{"compound": "cubic perovskite lanthanum chromium oxide", "method": "DFT (PBEsol)", "remark": "not the ground state", "net magnetic moment [μB per atom]": 0.6}
{"compound": "rhombohedral Sr2Mn17C3", "space_group": "R-3m, #166", "method": "DFT (PBE)", "net magnetic moment [μB per atom]": 0.2}
{"compound": "trigonal Mg2FeClBr5", "space_group": "P3m1, #156", "method": "rev-vdW-DF2+U", "net magnetic moment [μB per atom]": 0.4}
{"compound": "tetragonal CeRuPO", "space_group": "P4/nmm, #129", "method": "DFT (PBEsol)", "net magnetic moment [μB per atom]": 0.1, "measured": "saturation moment per atom 0.3 μB (tetragonal ZrCuSiAs type, single crystal, in a saturating field, in the basal plane, magnetization)"}
{"compound": "nickel monoxide", "system": "freestanding sheet, -1.5% equibiaxial in-plane strain", "method": "DFT-LDA", "net magnetic moment [μB per atom]": 0.0}
{"compound": "monoclinic H4CoO2Cl2", "space_group": "C2/m, #12", "method": "DFT (PBEsol)", "net magnetic moment [μB per atom]": 0.3, "measured": "saturation moment per atom 0.3333 μB (in a saturating field, 4 K, magnetization)"}
{"compound": "bcc elemental iron", "method": "DFT-LDA", "net magnetic moment [μB per atom]": 2.1, "measured": "saturation moment per atom 2.2 μB (bcc, 0 K)"}
{"compound": "monoclinic CrNbS2Se2", "space_group": "P2/m, #10", "system": "uniaxial strain ε = -2.4% along [010]", "method": "rev-vdW-DF2", "net magnetic moment [μB per atom]": 0.4}